First-principles data

compound & symmetry & system & experimental value & functional & remark & net spin moment [μ_B/atom] \\
\hline
MgMn$_4$S$_6$ & #148 & - & - & WC & - & 0.15 \\
RuCoSnAl & P4mm & on the lattice of RuCoGaAl & - & PBE & - & 0.05 \\
CrLiS$_2$ & #12 & - & - & HSE06 & - & 0.00 \\
FeNiPt & #156 & - & - & optB86b-vdW & - & 1.24 \\
Mn3NiN & P4/mmm & +0.5% uniaxial strain along [110] & - & PBEsol & - & 0.91 \\
Hf$_3$Se$_{10}$V$_2$ & #164 & (0001)-plane biaxial strain: +3%, cell clamped out of plane & - & PBE+D3(BJ) & doubtful & 0.00 \\
HfWTi2O8 & C222 & +1% biaxial strain in the (001) plane & - & PBEsol & - & 0.13 \\
S$_2$Se$_2$VZr & #6 & +1% strain applied along the [001] axis & - & PBE+D3(BJ) & - & 0.18 \\
Co$_5$Ge$_6$HfNi & #35 & P = 5 GPa & - & PBEsol & - & 0.03 \\
BrOV & - & two-dimensional crystal & - & WC & - & 0.67 \\
MoTiTe4 & P4/mmm & -1.5% biaxial strain in the (001) plane & - & HSE06 & - & 0.50 \\
Cl$_2$NiO$_2$Sn & - & two-dimensional crystal & - & LDA & - & 0.33 \\
Sr2NiTeO6 & I4/m & +1% uniaxial strain along [001] & - & r2SCAN & not the ground state & 0.20 \\
Y2MnNiO6 & P-6m2 & - & Y2MnNiO6 (P21/c): saturation moment per atom = 0.497 μB (polycrystal, 5 K, magnetization up to 5 T) & PBEsol & - & 0.38 \\
CoCuNi & #156 & (10$\bar{1}$0)-plane biaxial strain: -1.5% & - & LDA & - & 0.64 \\
O$_2$V(R) & - & - & - & PBEsol & - & 0.33 \\
S$_3$TeTiW & #156 & - & - & r2SCAN+rVV10 & - & 0.13 \\
Mg$_3$MnO$_4$ & #12 & +1.5% strain applied along the [001] axis & - & HSE06 & - & 0.00 \\
FeCoGeSi & P21 & - & - & PBE & - & 0.26 \\
CoNiO$_4$ & - & two-dimensional crystal, uniaxial strain of -2% parallel to the shortest primitive vector & - & PBE & - & 0.17 \\
Cr$_4$Ni$_3$PtZn$_4$ & #38 & - & - & PBE & - & 0.00 \\
NbO$_6$RuSr$_2$ & #12 & - & - & RPBE & - & 0.10 \\
CoNiW$_2$ & #123 & - & - & PBEsol & not the ground state & 0.08 \\
Mn$_2$Sb$_3$Sc$_3$ & #193 & - & - & PBE & - & 0.00 \\
AgKMnS$_2$ & #119 & - & - & PBE & not the ground state & 1.00 \\
AgCo & #156 & - & - & LDA & - & 0.81 \\
Ba$_2$FeNbO$_6$ & #123 & (001)-plane biaxial strain: +3% & - & PBE & not the ground state & 0.45 \\
AgCl$_6$CrCs$_2$ & #164 & +1% strain applied along the [11$\bar{2}$0] axis & - & HSE06 & - & 0.30 \\
L10 FePd & P4/mmm & - & Fe0.5Pd0.5 (alloy, Fm-3m): saturation moment per atom = 1.604 μB & r2SCAN & - & 1.75 \\
CuTi & #194 & - & - & rVV10 & - & 0.38 \\
Mn$_8$NaO$_{13}$ & #148 & - & - & r2SCAN & - & 1.41 \\
ErS & F-43m & -0.75% biaxial strain in the (001) plane & - & PBE & - & 1.19 \\